We ran DFT-PBE on EuAgBi in P63/mmc (+2% (0001) biaxial strain) and found that its maximum atom-resolved spin moment is 7.050 Bohr magnetons.
We ran DFT-PBEsol on InAlO3 in Pm-3m and found that its N(E) within ~0.2 eV of EF is 0.232 states/eV per atom.
When ordered Ge1.5Si1.5N4 in Cc is calculated with DFT (LDA) (remark: doubtful), the mh* (harmonic average over directions) is 1.389 m_e.
We ran PBEsol+D3 on a two-dimensional structure of CdI2 and found that its me* is 0.44 m_e.
We ran SevenNet-0 (machine-learned potential) on AlB2-type CaSi2 in P6/mmm and found that its heat of formation is -0.33 eV/atom. Measurements on CaSi2 (6-layer polytype, R-3m) find a formation enthalpy of -113.4 kJ/mol (powder, 298 K, Knudsen effusion mass spectrometry and microbalance).
When Na2ZnTe2 in P21/c is calculated with SevenNet-l3i5 (machine-learned potential), the heat of formation is -0.76 eV/atom.
When RuCoPt2Si8 in P4mm (at the lattice parameters of RuCoNi2Si8) is calculated with PW91, the N(E) within ~0.4 eV of EF is 0.255 states/eV per atom.
When Pd2Au in Immm (+4.5% shear strain between [100] and [010]) is calculated with EAM (force field) (remark: without LO-TO splitting), the highest phonon wavenumber at q = 0 (without LO–TO splitting) is 171 cm^-1.
When HfVSe4 in P2/m (at 4 GPa) is calculated with PBE+D3(BJ), the cell volume per atom is 19.8 Å³/atom.
When Ta2O5 in Cmmm (-3% [100] uniaxial strain) is calculated with DFT-PBE, the distance from tantalum to the furthest atom in its first coordination sphere is 2.265 Å and the average strain perpendicular to the loading direction is 0.933 %.
When AlBN2 in Amm2 (at 6 GPa) is calculated with PBE+D3(BJ), the a-axis lattice constant is 5.623 Å, the lattice constant b is 2.752 Å, the lattice parameter c is 14.93 Å, the mass density is 2.839 g/cc, the mean NN distance is 1.551 Å and the shortest bond length from B to its first coordination sphere is 1.373 Å.
When InGaAs2 in P3m1 is calculated with PET-OMat-S (machine-learned potential) (remark: without LO-TO splitting), the highest phonon wavenumber at q = 0 (without LO–TO splitting) is 229 cm^-1.